Simulation summary

With r2SCAN+rVV10, we obtain for rhombohedral PbSiCSn (R3m) a volume per atom of 19.9 Å3/atom.
Calculations on hexagonal Sc3NSe3 (P-62m) (-1.5% uniaxial deformation along [11-20]) with DFT-PBEsol yield a volume per atom of 19.3 Å3/atom.
With rVV10, we obtain for tetragonal LaNi2Sn2 (I4/mmm) a volume per atom of 21.7 Å3/atom.
With revTPSS, we obtain for Ru (external pressure of 2 GPa) a volume per atom of 13.4 Å3/atom. In experiments on Ru (P63/mmc) at ambient pressure, the volume is 13.57 Å³/atom (diffraction).
Calculations on hexagonal PdSe (P63/mmc) (+2% uniaxial deformation along [0001]) with PET-OMAD-S (machine-learned potential) yield a volume per atom of 17.8 Å3/atom. In the lab, unstrained PdSe (P42/mbc) shows a volume of 19.50 Å³/atom (153 K, diffraction).
Calculations on hexagonal WSTe (P63mc) with PBE+D3(BJ) yield a volume per atom of 20.4 Å3/atom.
Calculations on tetragonal GaBSb2 (P-4m2) (external pressure of 4 GPa) with DFT-PBE yield a volume per atom of 22.4 Å3/atom.
Calculations on hexagonal Co2Ni2SiGe (P-6m2) with PET-OMat-S (machine-learned potential) yield a volume per atom of 11.3 Å3/atom.
With PET-OMAD-S (machine-learned potential), we obtain for monoclinic RuPt2Te6 (C2/m) a volume per atom of 24.1 Å3/atom.
Calculations on ZrGeSi2Se8 (I-4) with MACE-MPA-0 (machine-learned potential) yield a volume per atom of 23.5 Å3/atom.
Calculations on InGa3PAs3 (Pm) (-0.75% uniaxial strain along [010]) with DFT-PBEsol yield a volume per atom of 23.2 Å3/atom.
With WC, we obtain for orthorhombic TiMoCoAl (Pmmm) (+1.5% (010) biaxial strain) a volume per atom of 13.9 Å3/atom.
Calculations on monoclinic MnFe2CoNi8 (C2/m) (-1% uniaxial deformation along [100]) with MEAM (force field) yield a volume per atom of 11.2 Å3/atom.
With PET-OMat-S (machine-learned potential), we obtain for trigonal Ga3P2As (P3m1) (+1.5% uniaxial deformation along [0001]) a volume per atom of 22.0 Å3/atom.
With DFT (LDA), we obtain for rhombohedral ZnSiN2 (R3m) a volume per atom of 10.2 Å3/atom.
With SevenNet-l3i5 (machine-learned potential), we obtain for trigonal Mg3ZrSn2O9 (P-3m1) a volume per atom of 13.9 Å3/atom.
Calculations on trigonal Mg2Zn2S3Se (P3m1) with DFT-PBE yield a volume per atom of 22.5 Å3/atom.
Calculations on corundum-type In2S3 (+2% (10-10) biaxial strain) with rev-vdW-DF2 yield a volume per atom of 23.3 Å3/atom. When unstrained In2S3 (R-3c) is measured, the volume is 21.83 Å³/atom (diffraction).
Calculations on orthorhombic Mg2Cd3O5 (Imm2) with DFT (r2SCAN) yield a volume per atom of 14.3 Å3/atom.
With DFT-PBE, we obtain for tetragonal Ba2TiPbO6 (P4/mmm) a volume per atom of 14.8 Å3/atom.
Calculations on Ag2NiSn (Pmmn) with SevenNet-0 (machine-learned potential) yield a volume per atom of 17.2 Å3/atom.
With SevenNet-l3i5 (machine-learned potential), we obtain for orthorhombic Sr2PbTiO6 (Amm2) a volume per atom of 14.4 Å3/atom.
With MACE-MPA-0 (machine-learned potential), we obtain for CuCdGaO3 (P3m1) (at 8 GPa) a volume per atom of 10.9 Å3/atom.
With DFT-PBE, we obtain for trigonal AgAlTe2 (P-3m1) (+3% (0001) biaxial strain) a volume per atom of 26.1 Å3/atom. Experiment gives unstrained AgAlTe2 (I-42d) a volume of 29.31 Å³/atom (diffraction).